hexagonal stannic oxide in P6₃mc, sheet, 5-layer by rev-vdW-DF2 (remark: doubtful) -> E_vac − E_VBM 8.50 eV [experiment: SnO2 (rutile, P42/mnm): ionisation energy = 8.5 eV]
tetragonal RbNaHI(110) surface in P4mm, 6.1-Å-thick slab by HSE06@PBE -> E_vac − E_VBM 5.32 eV